First-principles data

1. cotunnite-type barium bromide: SCAN length of lattice vector a 8.291 angstrom, b 4.977 angstrom, c-axis lattice parameter 9.966 angstrom; vs experimental value: a = 8.276, b = 4.956, c = 9.919 Å (diffraction, on the paper's own axes)